Computed values

compound	symmetry	system	theory	remark	result	experimental value
Er1 O4 P1	I4_1/amd	-	a photodiode's simulation (drift-diffusion, with HSE06's gap and AMSET on r2SCAN's bands)	-	product of 3 dB bandwidth and QE 0.00 GHz; quantum efficiency at a wavelength of 248 nm 0.00 %	-
orthorhombic GdVO3	-	-	r2SCAN meta-GGA	-	theoretical density 7.46 g cm⁻³; cohesive energy (E_coh) 6.70 eV atom⁻¹	density 7.41 g/cm³ (perovskite, from unit-cell volume)
rhombohedral double perovskite La2NiMnO6(11-20) surface	-	-	r2SCAN meta-GGA	-	surface energy per unit area 1.32 J m⁻²	-
I2 La2 Po1	P-3m1	-	rev-vdW-DF2	-	formation energy from the elements -1.36 eV atom⁻¹	-
Ti2GaN	P63/mmc	-	linear response in PBEsol	-	λe-ph 0.26	-
Al1 Ga1 Sb2	P-4m2	-	r2SCAN meta-GGA	-	m*_DOS,e 0.23 m₀; hole density-of-states effective mass 1.03 m₀; minimum interband spacing to the next-higher band over near-edge electron states 0.89 eV; minimum directional electron effective mass 0.14 m₀; maximum directional electron effective mass 0.14 m₀; magnitude of the exchange splitting of the conduction band edge 0.00 eV	-
half-Heusler TiPdSn	-	-	r2SCAN meta-GGA	-	theoretical density 7.72 g cm⁻³; formation energy with respect to competing phases -104 meV per atom; cohesive energy (E_coh) 4.65 eV atom⁻¹	-
Na2 O5 Ti2	C2/m	-	HSE06 hybrid DFT	-	magnetic moment 0.00 μ_B/atom	-
SrHf4N6	Cmcm	-	r2SCAN+rVV10	-	magnetic moment 0.00 μ_B/atom	-
Fe5 O16 P4	P-1	-	r2SCAN+U	-	theoretical density 3.59 g cm⁻³; formation energy with respect to competing phases 20 meV per atom	-
Mg3 Te4 Zn1	P-43m	-	G0W0 with the Wannier-Mott model (from r2SCAN)	with the binding by the Wannier-Mott model	calculated optical gap E_opt from G_0W_0 plus the Bethe-Salpeter equation 3.43 eV	-
Ag4 O5 Te1	C2/c	-	r2SCAN+rVV10	-	bulk modulus B 90 GPa	-
Hf1 N2 Th1	R-3m	-	r2SCAN, from the Fermi surface	-	mean free-carrier plasma frequency ωpl 4.75 eV	-
Cu2 Hg1 S1 Si1 Te3(001) surface	Cm	-	r2SCAN meta-GGA	may be polar	surface energy per unit area 0.69 J m⁻²	-
Cd4 S5 Zn1	R3m	-	G₀W₀@r2SCAN	-	G₀W₀ valence-band complexity factor 1.1; mh* (G0W0, lightest direction) 0.85 m₀; maximum directional hole effective mass (G₀W₀) 3.85 m₀; assured Fermi surface complexity factor for holes from G0W0 1.1; assured hole density-of-states effective mass (G0W0) 1.23 m₀	-
Ga4 O7 Ra1	Pnma	-	r2SCAN meta-GGA	-	bulk modulus B 53 GPa	-
YAgGa	C2/m	-	r2SCAN meta-GGA	-	bulk modulus B 83 GPa	-
C5 Ca4 Ni2 Ru1	C2	-	r2SCAN meta-GGA	-	magnetic moment 0.00 μ_B/atom	-
O1 Sc3 Sn1	P4/mbm	-	the Boltzmann equation for a metal (r2SCAN, scaled by Ziman's formula, with PBEsol's spin-orbit correction)	-	phonon contribution to the resistivity at 77 K from Ziman's formula with the r2SCAN functional and any spin-orbit coupling (SOC) correction 9.05 uOhm cm	-
Al1 Ge1 Re1(001) surface	I4mm	-	r2SCAN meta-GGA	may be polar	surface energy per unit area 2.06 J m⁻²	-
Ag2 Cr1 F8	P-1	-	HSE06 hybrid DFT	relaxed again into space group C2/m, with a line 85% as strong at 372 cm⁻¹	HSE06 frequency of the most intense IR mode 515 1/cm	-
2H-SiC	P63mc	temperature: 300	Boltzmann equation in r2SCAN	-	orientation-averaged phonon thermal conductivity at 300 K from r²SCAN Boltzmann transport calculations 477.10 W/m-K; minimum principal component of κph(300 K) from the BTE at the r²SCAN level 428.65 W/m-K; max-to-min anisotropy ratio of the phonon thermal conductivity at 300 K from r²SCAN BTE calculations 1.17; average phonon linewidth-to-frequency ratio at 300 K from the Boltzmann transport equation with r2SCAN 0.13 %; relative coherence contribution to the lattice thermal conductivity at 300 K (BTE, r2SCAN) 0.01 %	SiC (6H, P63mc): thermal conductivity 4.9 W/(cm K) (300 K)
Fe1 O8 P2 Sr1 Zn1	P-1	-	r2SCAN+U	-	bulk modulus B 89 GPa	-
Au2 Ga1 In1 O4	P-3m1	-	Boltzmann equation in r2SCAN	-	relative coherence contribution to the lattice thermal conductivity at 300 K (BTE, r2SCAN) 1.28 %; max-to-min anisotropy ratio of the phonon thermal conductivity at 300 K from r²SCAN BTE calculations 1.81; minimum principal component of κph(300 K) from the BTE at the r²SCAN level 11.75 W/m-K; average phonon linewidth-to-frequency ratio at 300 K from the Boltzmann transport equation with r2SCAN 1.99 %; orientation-averaged phonon thermal conductivity at 300 K from r²SCAN Boltzmann transport calculations 14.91 W/m-K	-
cinnabar (HgS)	-	-	r2SCAN+rVV10, averaged at 300 K	-	⟨mh*⟩ 1.69 m₀	-
B2 Co5 Sc2 Ti1	P4/mbm	-	r2SCAN+rVV10	-	formation energy from the elements -0.48 eV atom⁻¹	-
Cs2 Ge1 Li2 O4	P-1	-	r2SCAN meta-GGA	-	orientationally averaged coefficient of linear thermal expansion αL at 300 K from fully quasiharmonic r²SCAN calculations 21.3 ppm/°C; percentage of the positive CTE contribution offset by negative-Grüneisen modes at 300 K (r2SCAN) 1 %; lowest principal thermal expansivity at 300 K from r²SCAN 1.1 ppm/°C; highest linear thermal expansivity over all directions at 300 K from r2SCAN 36.9 ppm/°C	-
Ba3 O13 V4	C2/c	-	r2SCAN+U	-	volume 16.9 Å^3/atom	volume 16.68 Å³/atom (diffraction)
FeB-type MnB	Pnma	-	r2SCAN meta-GGA	-	average interband ε2 from 800 to 2500 nm 38.9; spectrally averaged (700–1350 nm) volume-normalised absorption of a small nanosphere in water 3.7 μm² per μm³; spectrally averaged (400–700 nm) volume-normalised absorption of a small nanosphere in water 14.2 μm² per μm³	-
Be13 Er1	Fm-3c	-	r2SCAN meta-GGA	4f moments left out	magnetic moment 0.00 μ_B/atom	-
Ge1 S2	Fdd2	-	HSE06 hybrid DFT	-	calculated band gap 3.57 eV	Ge1 S2 (phase not stated): band gap 3.4 eV
Cd1 In5 Y6	Immm	-	r2SCAN, with independent particles	-	k_film(248 nm) 1.85; film RI at 248 nm 1.47	-